DFT results

Formula  Symmetry  Case  Functional  Remark  Top optical phonon [cm-1]  expt.
HfSn2S2Se4  P3m1  -  rVV10  without LO-TO splitting  302  -
CsAuF6  R-3  -3% biaxial strain in the (10-10) plane  r2SCAN meta-GGA  without LO-TO splitting  627  unstrained CsAuF6 (R-3): highest zone-centre phonon 640 cm⁻¹ (powder, infrared absorption)
ZrNb3C3  R3m  -  GGA-PBEsol  without LO-TO splitting  666  -
RbKCa2P2  P4mm  -  PET-OMat-S (machine-learned potential)  without LO-TO splitting  240  -
MnRhPtGa  F-43m  -  r2SCAN meta-GGA  without LO-TO splitting  238  -
BaMg2O3  Immm  at 2 GPa  GGA-PBEsol  without LO-TO splitting  533  -
Tl2H2I3Br  Fmm2  -1% biaxial strain in the (001) plane  r2SCAN meta-GGA  without LO-TO splitting  1240  -
silica  C2  -1.6% biaxial strain in the (010) plane  Tersoff (force field)  without LO-TO splitting  1258  unstrained SiO2 (rutile (stishovite), P42/mnm): highest zone-centre phonon 967 cm⁻¹ (Raman scattering)
ZrTiC2  Pmmn  -  GGA-PBEsol  without LO-TO splitting  665  -
germanium disulfide  P41212  -  PET-MAD-S 1.6 (machine-learned potential)  without LO-TO splitting  429  -
Hf3Ru2Pt  P4/mmm  on the lattice of Hf3Ru2Ni  PET-OMat-S (machine-learned potential)  without LO-TO splitting  200  -
HfNbSe3Te  P3m1  -  rVV10  without LO-TO splitting  263  -
nine-layer rhombohedral barium ruthenate  -  -1.2% uniaxial strain along [11-20]  PET-OMat-S (machine-learned potential)  without LO-TO splitting  590  unstrained BaRuO3 (9-layer polytype, R-3m): highest zone-centre phonon 625 cm⁻¹ (single crystal, 300 K, Raman scattering)
ottemannite (Sn2S3)  Pnma  +1% uniaxial strain along [010]  GGA-PBEsol  without LO-TO splitting  309  -
MgLa2SnO6  R-3  -  GGA-PBEsol  without LO-TO splitting  664  MgLa2SnO6 (P21/c): highest zone-centre phonon 668.6 cm⁻¹ (powder, Raman)
MgPtPd2  P4/mmm  -  GGA-PBEsol  without LO-TO splitting  272  -
RuCu  Pmma  -  HSE06 hybrid DFT  without LO-TO splitting  261  -
KLaTl2I6  R3  -  GGA-PBEsol  without LO-TO splitting  130  -
MoCo5  Cmmm  -  MACE-MPA-0 (machine-learned potential)  without LO-TO splitting  216  -
Fr2MoOI5  I4mm  -  r2SCAN meta-GGA  not the ground state; without LO-TO splitting  984  -
Be2Zn3CdSe2Te4  C2  +2% uniaxial strain along [100], other dimensions held  HSE06 hybrid DFT  without LO-TO splitting  456  -
Ca4LaB3O10  Cm  -  r2SCAN meta-GGA  without LO-TO splitting  1342  -
In4BSb5  Imm2  -  GGA-PBEsol  without LO-TO splitting  523  -
NiPdAg2O4  P2/m  +2% biaxial strain in the (001) plane  r2SCAN meta-GGA  without LO-TO splitting  627  -